First-principles data

formula  symmetry  case  functional  remark  result  lab value
Ba2As  I4/mmm, #139  Pb-for-As substitution, substitution level 1/10  DFT (LDA)  -  density of electronic states g(E) within roughly 0.4 eV on either side of the Fermi level 0.527 states/eV per atom  -
BaNi3  R-3m  (10-10) surface, 11.7 Å film  DFT (r2SCAN)  -  work function Φ 3.1 eV  -
SnInSb  R3m, #160  (11-20) surface plane, 4.2 Å thick film  DFT-PBEsol  -  work function Φ 4.5 eV  -
Sn6NiPd3  P21/c, #14  neutral Sn interstitial, 40-atom supercell, elemental reference states  r2SCAN+rVV10  doubtful: it includes the strain energy of another functional's geometry  formation energy 0.6 eV  -
Pd3Pt3Mo  P63/m, #176  (0001) surface plane, 4.5 Å thick film  r2SCAN+rVV10  -  work function Φ 5.3 eV  -
PtSnHfSe6  R3, #146  sheet, thickness of 2 layers  SOGGA  -  hole effective mass (harmonic mean over directions) 0.303 mₑ  -
GeSi5  P63mc  neutral Si vacancy (site 4 of 5), 48-atom cell, Ge-rich  PET-OMat-S (machine-learned potential)  doubtful: the cell, or its vacuum, may be too small for this result  formation energy 2.9 eV  -
Al2Nb4CN  P-3m1, #164  Ti-for-Nb substitution (next to 3 C), substitution level 1/16  DFT-PBEsol  -  energy of substitution -0.5 eV  -
Ni2Sc3Mg2  Cmmm, #65  (110) surface plane, 10.8 Å thick film  hybrid DFT (HSE06)  -  calculated band gap 0.0 eV  -
TiZr4Hf3N8  R-3m, #166  O-for-N substitution (next to 3 Hf and 3 Zr), substitution level 1/16  hybrid DFT (HSE06)  doubtful: it includes the strain energy of another functional's geometry  energy of substitution -1.1 eV  -
delafossite CoPdO2  -  Nb-for-Pd substitution, substitution level 1/7  hybrid DFT (HSE06)  -  density of electronic states g(E) within roughly 0.4 eV on either side of the Fermi level 0.091 states/eV per atom  -
CrMn2SbO6  P21/c  -  SOGGA11  not the ground state  maximum local spin moment 4.520 μB  ordered moment = 4.8 μB (for Mn, 2 K, neutron powder diffraction)
Zr3Fe2Si4  C2/m, #12  (010) surface plane, 3.9 Å thick film  DFT (r2SCAN)  -  density of electronic states g(E) within roughly 0.2 eV on either side of the Fermi level 0.603 states/eV per atom  -
Ta5Ru  C2/m  -  MACE-MPA-0 (machine-learned potential)  -  cell volume per atom 17 Å³/atom  -
BiSc2SbTe6  Cm, #8  sheet, thickness of 2 layers  TASK  doubtful  E_vac − E_VBM 5.3 eV  -
Zr6C5O  C2/m, #12  N-for-C substitution (site 1 of 3), substitution level 1/20  HSEsol  -  density of electronic states g(E) within roughly 0.4 eV on either side of the Fermi level 0.186 states/eV per atom  -
Al2Ga3Sc3N8  P-4, #81  neutral N vacancy (next to 1 Al, 2 Ga and 1 Sc), 32 atoms per supercell  DFT (r2SCAN)  -  maximum local spin moment 0.108 μB  -
SnNiRhHf  F-43m, #216  neutral Rh-on-Hf antisite defect, 32-atom supercell, elemental reference states  hybrid DFT (HSE06)  doubtful: it includes the strain energy of another functional's geometry  formation energy 2.0 eV  -
W4Ta2CN5  P3m1, #156  -  DFT (LDA)  -  density of electronic states g(E) within roughly 0.4 eV on either side of the Fermi level 0.336 states/eV per atom  -
In6TeS3Se2  Cm, #8  sheet, thickness of 2 layers  r2SCAN+D3(BJ)  doubtful  E_vac − E_VBM 6.1 eV  -
Sc3FeC4  Immm  (100) surface, 5.0 Å film  hybrid DFT (HSE06)  -  total magnetic moment per atom 0.5 Bohr magnetons per atom  -
In2Ti3Se6  C2/m, #12  (010) surface plane, 16.0 Å thick film  DFT-PBEsol  -  work function Φ 4.3 eV  -
Al2Ba6Sb4SO17  C2/m, #12  -  DFT (r2SCAN)  -  cell length a 10.16 Å; b 5.774 Å; unit-cell parameter c 14.36 Å  -
Sn2Ge3Si7  Pm, #6  C-for-Ge substitution (site 2 of 3), substitution level 1/6  rSCAN  doubtful: it includes the strain energy of another functional's geometry  energy of substitution 2.0 eV  -
Sn2Ge3SSe4  Cm, #8  neutral Ge vacancy (site 3 of 3), 30-atom supercell, elemental reference states  TM  doubtful: it includes the strain energy of another functional's geometry  formation energy 0.1 eV  -
GaMg2  P31c, #159  Cd-for-Ga substitution (site 1 of 2), substitution level 1/18  PET-OMat-S (machine-learned potential)  doubtful  energy of substitution 0.2 eV  -
W3CrB4  Imm2  (100) surface, 4.6 Å film  DFT-PBEsol  -  density of electronic states g(E) within roughly 0.2 eV on either side of the Fermi level 0.666 states/eV per atom; spin polarization near the Fermi level 1.28 %; maximum local spin moment 1.004 μB  -
chalcopyrite ZnSnAs2  I-42d  Pd substituting for Zn, 1 in 8  DFT-PBEsol  doubtful  energy of substitution 0.6 eV  -
B3NPAs  Cm, #8  neutral N-on-As antisite defect, 24 atoms per supercell  DFT-PBEsol  doubtful: this method may have relaxed the cell to another structure than the given one  density of electronic states g(E) within roughly 0.4 eV on either side of the Fermi level 0.078 states/eV per atom  -
Al4CuNi2Pt  Pmmm, #47  neutral Al-on-Cu antisite defect, 32 atoms per supercell  AM05  -  density of electronic states g(E) within roughly 0.4 eV on either side of the Fermi level 0.293 states/eV per atom  -
AlIn5N2As4  P3m1, #156  Si-for-As substitution (site 1 of 4), substitution level 1/12  PET-OMat-S (machine-learned potential)  -  energy of substitution 1.3 eV  -
TiSn2S2Se4  Cm  Bi substituting for Se (site 1 of 4), 1 in 12  r2SCAN+D3(BJ)+SOC  doubtful: it includes the strain energy of another functional's geometry  energy of substitution 1.1 eV  -